Simulation summary

Compound & Space group & Case & Theory & Remark & Result & expt. \\
\hline
CsInSe & P4/nmm & - & AM05 & - & absorption edge at α = 10 μm⁻¹ 1.983 eV; reflectance (589 nm) 30.63 %; refractive index n (λ = 589 nm) 3.383; extinction coefficient k at 589 nm 0.545; refractive index n (λ = 193 nm) 1.252; extinction coefficient k at 193 nm 1.174 & - \\
orthorhombic ordered Cs$_2$HgAs$_{0.5}$Sb$_{0.5}$ & #38 & - & DFT-PBEsol & - & heat of formation -0.3 eV per atom & - \\
orthorhombic ordered Hg$_{0.25}$Zn$_{0.75}$S$_{0.5}$Se$_{0.5}$ & #25 & - & DFT-r2SCAN & - & B$_0$ 67 GPa & - \\
orthorhombic carbon subsulfide (C$_3$S$_2$) & #64 & strained +4.5% in shear between [100] and [010] & PBE0 & - & calculated direct band gap 3.628 eV & - \\
In3Sn5 & Pmmm & - & DFT-PBEsol & - & electronic DOS in a window of about ±0.2 eV centered on the Fermi energy 0.475 states/eV per atom & - \\
tetragonal La$_5$AgS$_8$ & #82 & +1.6% biaxial strain parallel to (100), zero out-of-plane strain & MACE-MPA-0 (machine-learned potential) & - & total energy per atom referenced to zero strain 5.301 meV per atom; average in-plane normal stress (+ tensile, − compressive) 2.084 GPa & - \\
Al5PSb4 & I-4 & at 4.5 GPa & DFT-HSE06 & - & average volume per atom 26 Å³ per atom & - \\
tetragonal YCuC & #131 & - & DFT-r2SCAN & - & elastic tensor component C$_{33}$ 205.2 GPa; elastic tensor component C$_{44}$ 41.24 GPa; Poisson's ratio (Voigt–Reuss–Hill average) 0.306; longitudinal sound velocity v$_l$ (polycrystalline) 5.884 km s⁻¹; transverse sound velocity v$_t$ of the polycrystalline aggregate 3.108 km s⁻¹; elastic Debye temperature θ$_D$ 412.3 K & - \\
tetragonal HfPdCu & #107 & (110) in-plane biaxial strain of -1% & DFT-PBEsol & - & electronic DOS in a window of about ±0.2 eV centered on the Fermi energy 0.393 states/eV per atom; Fermi-surface average of v$_F$ 4.974 10⁵ m/s; total energy per atom referenced to zero strain 3.801 meV per atom; average in-plane normal stress (+ tensile, − compressive) -3.976 GPa & - \\
orthorhombic MnNF & #31 & - & DFT-r2SCAN & - & cell parameter a 2.868 angstrom; unit-cell edge length b 4.778 angstrom; cell length c 4.367 angstrom; density 4.881 g/cm3; mean nearest-neighbour (NN) spacing 1.894 angstrom; shortest N nearest-neighbour distance 1.826 angstrom & - \\
monoclinic Si$_2$H$_2$Cl$_4$ & #14 & - & r²SCAN+rVV10 & - & average volume per atom 23 Å³ per atom & - \\
orthorhombic HfWV$_2$Si$_4$ & #25 & - & DFT-HSE06 & - & minimum optical phonon frequency ω$_{min}$ at the Γ point (imaginary modes negative) 82.85 cm⁻¹ & - \\
rhombohedral Zn$_7$Se$_6$Te & #160 & - & DFT-PBEsol & - & heat of formation -0.6 eV per atom & - \\
DyInCu3Au & R3m & - & MACE-MPA-0 (machine-learned potential) & - & elastic tensor component C$_{44}$ 28.92 GPa; Poisson's ratio (Voigt–Reuss–Hill average) 0.355; longitudinal sound velocity v$_l$ (polycrystalline) 3.624 km s⁻¹; transverse sound velocity v$_t$ of the polycrystalline aggregate 1.720 km s⁻¹; elastic Debye temperature θ$_D$ 224.0 K & - \\
orthorhombic Cu$_2$CoSiSe$_4$ & #31 & - & MACE-MPA-0 (machine-learned potential) & not the ground state & minimum optical phonon frequency ω$_{min}$ at the Γ point (imaginary modes negative) 46.57 cm⁻¹ & - \\
CoIn2TiO6 & R3 & - & CHGNet 0.3.0 (machine-learned potential) & - & B$_0$ 94 GPa & - \\
cubic Cs$_2$NaFeF$_6$ & #225 & - & MACE-MPA-0 (machine-learned potential) & - & average volume per atom 18 Å³ per atom & volume = 16.68 Å³/atom (diffraction) \\
tetragonal MgCr$_2$Pd$_9$ & #139 & - & DFT-r2SCAN & not the ground state & density 10.10 g/cm3; mean nearest-neighbour (NN) spacing 2.743 angstrom; cell parameter a 5.520 angstrom; cell length c 23.45 angstrom; mean bond length between the Cr site and its 12 nearest neighbours 2.756 angstrom & - \\
hexagonal ReCo$_3$ & #194 & with the lattice vectors of ReIr$_3$ & LDA+SOC & - & maximum local spin moment 0.664 Bohr magnetons; maximum absolute site-resolved orbital moment m$_{orb}$ 0.060 Bohr magnetons & - \\
monoclinic ordered Cs$_{0.75}$Na$_{0.25}$O$_2$ & #12 & - & SevenNet-l3i5 (machine-learned potential) & - & B$_0$ 20 GPa & - \\
rhombohedral Sc$_4$PdPt$_2$Ga & #166 & - & r²SCAN-L & - & heat of formation -1.0 eV per atom & - \\
rhombohedral ZnSc$_2$SnO$_6$ & #146 & - & DFT-r2SCAN & - & heat of formation -2.8 eV per atom & - \\
trigonal Mo$_3$Ir$_2$NiSi$_3$ & #156 & with the lattice vectors of Mo$_3$Co$_2$NiSi$_3$ & DFT (LDA) & - & electronic DOS in a window of about ±0.2 eV centered on the Fermi energy 0.546 states/eV per atom & - \\
monoclinic CrMoPAs$_3$ & #8 & with the lattice vectors of WMoPAs$_3$ & DFT-HSE06 & - & calculated bandgap energy 0.0 eV & - \\
Li3Ge & Fm-3m & - & DFT-PBEsol & - & B$_0$ 35 GPa & - \\
Co3Pd2Ge3 & P3m1 & - & AM05 & doubtful: it includes the strain energy of another functional's geometry & heat of formation -0.1 eV per atom & - \\
ScVTa2O8 & P2 & +1.5% biaxial strain in the (001) plane & DFT-r2SCAN & - & average volume per atom 12 Å³ per atom & - \\
tetragonal SrFeAlSe$_4$ & #125 & - & MACE-MPA-0 (machine-learned potential) & without LO-TO splitting & highest Γ-point phonon frequency 351 cm⁻¹ & - \\
tetragonal ordered IrIn$_{0.2}$Al$_{0.8}$ & #123 & - & DFT-PBEsol & without LO-TO splitting & highest Γ-point phonon frequency 438 cm⁻¹ & - \\
tetragonal TbSF & #129 & - & MS-B86bl & - & near-E$_F$ spin polarization -100 %; maximum local spin moment 5.806 Bohr magnetons & - \\
orthorhombic YLuAu$_6$ & #25 & - & PET-OMat-S (machine-learned potential) & - & average volume per atom 20 Å³ per atom & - \\
monoclinic SrMgAg$_2$Au$_3$ & #5 & - & DFT-PBEsol & - & minimum optical phonon frequency ω$_{min}$ at the Γ point (imaginary modes negative) 54.97 cm⁻¹ & - \\